compound  space group  case  theory  remark  ω_max(Γ) [cm-1]  observed
orthorhombic Ni1 Si1  Pmmn  +1.2% [010] uniaxial strain  DFT-PBEsol  without LO-TO splitting  415  Ni1 Si1 (Pnma): highest zone-centre phonon 398 cm⁻¹ (film, Raman scattering at room temperature)
rhombohedral Li1 Na1 O6 Ta2  R32  -  MACE-MPA-0 (machine-learned potential)  without LO-TO splitting  919  -
rock-salt HfN  Fm-3m  on the lattice of HfC  DFT (LDA)  without LO-TO splitting  446  -
hexagonal Bi1 Nb1 Se4  P-6m2  -  PBE+D3(BJ)  without LO-TO splitting  262  -